Simulation summary

Formula & Space group & Case & Functional & Remark & Result & experiment \\
\hline
Nb$_{4}$InSnC$_{2}$ & P$\bar{6}$m2 & - & PET-OMAD-S (machine-learned potential) & - & E$_{form}$ -0.51 eV/atom & - \\
HfVSe2Te2 & P3m1 & at 1.5 GPa & r2SCAN+rVV10 & - & density of states N(E) averaged over approximately E$_{F}$ ± 0.2 eV 0.494 states/eV per atom; electron spin polarization in an energy window around E$_{F}$ 67.16 %; highest spin moment of any atom 1.607 Bohr magnetons & - \\
ZrTiZnGa & I$\bar{4}$m2 & biaxially strained by -3.6% in the (001) plane & PET-OMat-S (machine-learned potential) & - & strain energy per atom 16.18 meV atom⁻¹; mean in-plane stress (negative in compression) -4.303 GPa & - \\
SrPd$_{3}$B & Imma & - & vdW-DF2 & - & density of states N(E) averaged over approximately E$_{F}$ ± 0.2 eV 0.306 states/eV per atom & - \\
Ir$_{5}$Co$_{2}$SiGe$_{3}$ & P3m1 & - & DFT (r2SCAN) & doubtful: it includes the strain energy of another functional's geometry & E$_{form}$ 0.00 eV/atom & - \\
Sn$_{6}$N$_{6}$TeS$_{2}$ & P$\bar{3}$1m & - & DFT (r2SCAN) & - & E$_{form}$ 0.25 eV/atom & - \\
Ta$_{3}$B$_{4}$ & Immm & biaxially strained by +2.4% in the (001) plane & MACE-MPA-0 (machine-learned potential) & - & V/N 10.8 A^3/atom & unstrained Ta3B4 (Immm): volume 10.30 Å³/atom (diffraction) \\
Ta3W & Immm & +1.8% shear strain between [100] and [010] & DFT (PBEsol) & - & density of states N(E) averaged over approximately E$_{F}$ ± 0.2 eV 0.935 states/eV per atom; mean carrier speed at the Fermi energy 5.064 10⁵ m/s; strain energy per atom 1.031 meV atom⁻¹; shearing stress 1.115 GPa & - \\
RbCrTe$_{2}$O$_{8}$ & P$\bar{3}$ & - & DFT (PBEsol) & - & V/N 16.8 A^3/atom & - \\
CdBe7S5Se3 & P3m1 & - & hybrid DFT (HSE06) & doubtful: it includes the strain energy of another functional's geometry & E$_{form}$ -0.96 eV/atom & - \\
AgMoP2S6 & P2/c & - & r2SCAN+rVV10 & - & E$_{form}$ -0.46 eV/atom & - \\
V$_{4}$CdO$_{10}$ & Amm2 & - & DFT (r2SCAN) & - & E$_{form}$ -2.35 eV/atom & - \\